Within HSE06@PBE, BaHgGeSe4 in Ama2 (+3.6% shear, axes [001] and [010]) is found to have a computed lowest direct bandgap of 2.212 eV. Experiment gives unstrained BaHgGeSe4 (Ama2) an optical gap of 2.49 eV (at an unstated temperature).